First-principles data

According to DFT (LDA), NbWMoNi (F$\bar{4}$3m) has a c$_{44}$ of 95.70 GPa and a Poisson's ratio (Voigt–Reuss–Hill average) of 0.421.
According to DFT-r2SCAN, ε-TiH$_2$ has an average volume per atom of 7 Å³ per atom. Experimentally, it has a volume of 7.25 Å³/atom (diffraction).
According to DFT-HSE06, wurtzite AlN (at 8 GPa) has a calculated direct band gap of 5.904 eV. In the lab, AlN (wurtzite, P63mc) at ambient pressure shows a band gap of 6.2 eV (300 K, direct).
According to DFT (LDA), halite (NaCl) (remark: without LO-TO splitting) has a top zone-centre optical mode of 189 cm-1. Measurements on NaCl (Fm-3m) find a highest zone-centre phonon of 164 cm⁻¹ (film, far-infrared transmission).
At the PBE+D3(BJ) level, GaBNAs (P-6m2) (+0.5% biaxial strain in the (0001) plane) shows a c$_{44}$ of 7.94 GPa, an energy relative to the unstrained structure of 1.071 meV atom⁻¹ and a Poisson's ratio (Voigt–Reuss–Hill average) of 0.244.
According to DFT-r2SCAN, HfTa$_2$C$_3$ (P$\bar{3}$m1) has a c$_{33}$ of 573.6 GPa, a c$_{44}$ of 250.9 GPa, an intraband plasma frequency ω$_p$ (isotropic average) of 6.188 eV, a ħω_p,ab of 6.330 eV, a Drude plasma energy ħω_p along the c axis of 5.894 eV and a mean ρ$_0$ × λ over crystal directions of 10.94 10⁻¹⁶ Ω m².
At the HSE06@PBE level, InAlPAs (P3m1) shows a calculated VBM–CBM gap of 2.0 eV.
According to rev-vdW-DF2, Si2GeSn (Pmm2) (+2.25% biaxial strain in the (001) plane) has an average volume per atom of 26 Å³ per atom.